Calculated properties

Cs (caesium) (P6_3/mmc)
functional: r2SCAN
volume: 125 Å³/atom
expt.: Cs (Im-3m): volume 110.45 Å³/atom (5 K, diffraction)